DFT results

orthorhombic RbNa2AuO2 (Pnnm, #58), (010) surface, film thickness 10.1 Å by PBEsol => E_vac − E_CBM 1.0 eV
orthorhombic gallium sesquioxide (Pbcn, #60), (100) surface, film thickness 11.0 Å by HISS => E_vac − E_CBM 3.1 eV [experiment: Ga2O3 (C2/m): electron affinity 4 eV (single crystal, (100) face, photoemission spectroscopy)]
GaAlNAs (Pmn21), (100) surface, 3.5 Å film by HSE06 => E_vac − E_CBM 3.2 eV
orthorhombic WMoSSe3 (Pmc21, #26), 2D sheet, 1-layer by r²SCAN+D3(BJ) (remark: doubtful) => E_vac − E_CBM 4.0 eV
monoclinic AlBN2 (Pc, #7), (010) surface, film thickness 16.9 Å by BLYP => E_vac − E_CBM 1.8 eV
orthorhombic gallium orthotantalate (Pna21, #33), (010) surface, film thickness 9.3 Å by r²SCAN => E_vac − E_CBM 4.5 eV
tetragonal Na3GaI4 (I4/mmm, #139), (100) surface, film thickness 16.0 Å by HSE06 => E_vac − E_CBM 2.3 eV
rhombohedral Te2Se (R3m, #160), 2D sheet, layer count 2 by r²SCAN+D4 (remark: doubtful) => E_vac − E_CBM 5.4 eV